LaBiSe in P4/nmm by r²SCAN+rVV10 -> crystallographic density D_x 8.06 g/cm^3, energy relative to competing phases -72 meV/atom, atomisation energy per atom 4.82 eV/atom, density of states at the Fermi level 0.06 per eV per atom
FeCoSb (110) in F-43m by r2SCAN meta-GGA -> vacuum work function 4.44 eV
Tl3NbS4 in Pnma by r²SCAN+rVV10 -> E_form -0.76 eV/atom
Ca10(AsO4)6(O2) in P1 by r²SCAN+rVV10 -> volume per atom 13.3 A^3/atom
LiCaLu31O46 in P1 by r2SCAN meta-GGA -> volume per atom 14.2 A^3/atom
HgSn(BO3)2 in R-3 by r²SCAN+rVV10 -> CB to CB+1 separation ΔE at the CBM k-point 3.49 eV, minimum splitting between the top two valence bands near the VBM 0.27 eV, minimum eigenvalue of the hole effective-mass tensor 1.51 m0, largest principal effective mass of holes 4.30 m0, splitting between the spin-up and spin-down valence band maxima 0.00 eV, vertical energy spacing from the valence band edge to the next band below 0.66 eV
W3SeS5 in C2/m by the study of doping limits (r²SCAN+rVV10, against HSE06's band edges) -> n-type dopability limit below the conduction-band minimum (CBM) -1.09 eV
La3Sc2Al3O12 in Ia-3d by HSE06 hybrid DFT -> E_form -3.51 eV/atom
Mg2Sn3Se8 in P213 by r²SCAN+rVV10 -> volume per atom 25.9 A^3/atom
LiHg2InTe4 in I-42m by r²SCAN+rVV10 -> bulk modulus B_0 34 GPa
Hf8Tl2Al2N5 in P-3m1 by DFT (PBEsol) -> bulk modulus B_0 156 GPa
CrNb4V2SiO20 (010) in P2 by HSE06, as a correction to r²SCAN -> IP_HSE06 9.60 eV, electron affinity (EA) from the HSE06 hybrid functional 6.99 eV
Ba12Ga3O4 in Im-3, (301) surface by r²SCAN+rVV10 -> E_surf 0.56 J m⁻²
Sc2(CO3)3 in R-3c by HSE06 hybrid DFT -> E_form -2.27 eV/atom
K2ZnS2 in Ibam by HSE06 hybrid DFT -> computed E_g^dir 3.82 eV; vs observed: band gap 3.9 eV (powder, diffuse reflectance)
Sm5TlSi2 in I4/mcm by r²SCAN+rVV10 (remark: 4f moments left out; the magnetic order is undecided) -> net spin moment 0.05 μB per atom
Be4HgPo4Te in I-4 by r2SCAN meta-GGA -> volume per atom 26.9 A^3/atom
YPd5Tl2 in I4/mmm, face: (0 0 1) by a learned potential, on slabs that it relaxed and DFT didn't -> area-weighted surface energy of the Wulff shape (MLIP-relaxed slabs, no DFT relaxation) 1.35 J m⁻², fractional contribution of the dominant facet family to the Wulff surface area, using MLFF-relaxed rather than DFT-relaxed slabs 25 %, Wulff shape flatness (MLIP-relaxed slabs, no DFT relaxation) 1.08, equilibrium crystal shape (ECS) elongation from MLFF-relaxed slabs without DFT relaxation 1, sphericity of the equilibrium crystal shape from slabs relaxed with a machine-learning potential rather than DFT 0.97, area fraction of {001} facets in the Wulff shape (MLIP-relaxed slabs, no DFT relaxation) 14 %
Ca2ScGaO5 in Pnma, ion: H, by: interstitial, directions: 1 by HSE06 (on a learned potential's structures, which DFT didn't relax again where its forces were small, with any size correction from that potential's own relaxations, and in HSE06's lattice) (remark: here with no correction for the supercell's size) -> HSE06 diffusion barrier for interstitial hydrogen along the most favourable path 0.42 eV
La2Cu3O6 in Cmmm by r²SCAN+U+rVV10 -> bulk modulus B_0 138 GPa
LiPr2TaO6 (011) in P21/c by r2SCAN meta-GGA (remark: perhaps lowered by a distortion) -> E_surf 1.22 J m⁻²
BiSiAsO6 in P312, (10-11) surface by r2SCAN meta-GGA -> E_surf 0.91 J m⁻²
Co2NiCuAl6 in P3m1 by r2SCAN meta-GGA -> E_form -0.44 eV/atom
Tb2ZnS4 in Pnma by r2SCAN meta-GGA (remark: 4f moments left out) -> net spin moment 0.00 μB per atom